Calculated properties

Q: What does GGA-PBEsol give for Ta2Nb2Ru5 [Immm]?
A: The Debye temperature derived from elastic moduli is 377.7 K.

Q: What does r²SCAN give for InGa6Sb7 [R3m]?
A: The V/N is 29.8 Å3/atom.

When unstrained KCu4S3 (P4/mmm) is measured, the band gap is 0 eV (metallic, no gap).
Task: estimate the HSE03 result for KCu4S3 [P4/mmm] (+2% biaxial strain in the (001) plane, other dimensions held).
Answer: computed bandgap energy 0.00 eV

Task: estimate the r²SCAN result for Ta8Ni3Pt [P422].
Answer: a-axis lattice constant 6.250 Å, lattice parameter c 4.913 Å, calculated density 15.74 g/cm3 and average distance from each atom to its closest neighbor 2.557 Å

Q: What does GGA-PBEsol give for InAlTe2 [Cm] (+1.5% uniaxial strain along [100])?
A: The strain energy Es is 0.896 meV per atom and the applied uniaxial stress (σ > 0 for tension) is 0.708 GPa.

Task: estimate the r²SCAN result for Ti2Co3Rh3 [R-3m].
Answer: computed bandgap energy 0.00 eV

Task: estimate the r²SCAN result for SnCdSe2 [P3m1].
Answer: electron effective mass m* 0.91 mₑ

Q: What does HSE give for CsNiRhCl6 [P-31m] (strained +4.5% in shear between [11-20] and [1-100])?
A: The computed bandgap energy is 0.00 eV.